Task: estimate the r2SCAN result for BeCd5Te6 (R3).
Answer: atomic volume 32.8 Å³ per atom

Task: estimate the r2SCAN result for IrSbP (P21/c).
Answer: shortest center-to-vertex distance in the P coordination polyhedron 2.353 Å and maximum first-shell P–neighbour separation r_max 2.556 Å

Task: estimate the LDA result for MgHgZnS3 (Imm2).
Answer: harmonic average of the effective mass of holes over crystal directions 0.356 m_e

Q: What does LAK give for ScTi2B6 (P6/mmm) (on the lattice of ScV2B6)?
A: The theoretical band gap Eg is 0.00 eV.

Task: estimate the LDA result for TiFeNiAl (F-43m).
Answer: DOS within ~0.2 eV of EF 0.850 states/eV per atom, ⟨vF⟩ 2.682 10⁵ m/s and highest spin magnetic moment among all atomic sites 0.000 Bohr magnetons

Q: What does MGGAC give for Pb2SeTe (I-42d)?
A: The theoretical band gap Eg is 0.94 eV.
When PbSe0.5Te0.5 (alloy, Fm-3m) is measured, the band gap is 0.3 eV (300 K, optical gap).

Task: estimate the LDA result for NiIn2S4 (C2/m).
Answer: highest spin magnetic moment among all atomic sites 0.893 Bohr magnetons

Task: estimate the PBEsol result for Ta2V3Ni (R-3m).
Answer: atomic volume 14.1 Å³ per atom

Q: What does rVV10 give for Rh10NiPt (I4/mmm)?
A: The net spin moment is 0.08 Bohr magnetons per atom.

Q: What does HSE06 give for K3LuNb2O8 (P-3m1)?
A: The theoretical band gap Eg is 6.01 eV.

Task: estimate the EAM (force field) result for MoPt2Au2 (P-3m1).
Answer: incompressibility 184 GPa

Task: estimate the rSCAN result for Al4P2AsSb (Pmm2).
Answer: harmonic average of the effective mass of holes over crystal directions 0.367 m_e